crystal & symmetry & case & functional & remark & highest zone-center phonon frequency [cm⁻¹] & lab value \\
\hline
Cd2CsGaSe4 & I-42m & - & r2SCAN+D3(BJ)-ATM & without LO-TO splitting & 252 & - \\
GeSY & P4/nmm & - & PET-MAD-S 1.6 (machine-learned potential) & without LO-TO splitting & 274 & - \\
TlNbO4 & P2/c & - & HSE12s+SOC & without LO-TO splitting & 823 & - \\
Ag4AuSn & C2/m & - & PET-OMat-S (machine-learned potential) & without LO-TO splitting & 140 & - \\
Ga3InSb4 & P-4m2 & - & DFT-r2SCAN & without LO-TO splitting & 219 & - \\
Ag2GaInTe4 & I-4 & - & rev-vdW-DF2 & doubtful: the pseudopotential, basis or grid may have caused an error; without LO-TO splitting & 178 & - \\
H3ISi & Pmn21 & pressure: 1.5 GPa & r2SCAN+D3(BJ) & without LO-TO splitting & 2280 & - \\
Ir7Ru & Fm-3m & - & BEEF-vdW & without LO-TO splitting & 196 & - \\
Hf2N4TiZr & Pmm2 & - & DFT-PBEsol & without LO-TO splitting & 591 & - \\
LaSbSn2 & P4/mmm & - & DFT-HSE06 & without LO-TO splitting & 140 & - \\
Sc3BiSeTe5 & Cm & -2% biaxial strain in the (100) plane & rVV10 & without LO-TO splitting & 251 & - \\
beta-cristobalite O2Si & I-42d & (110) in-plane biaxial strain of +1.5% & MACE-MPA-0 (machine-learned potential) & without LO-TO splitting & 1099 & unstrained O2Si (P42/mnm): highest zone-centre phonon = 966.2 cm⁻¹ (Raman) \\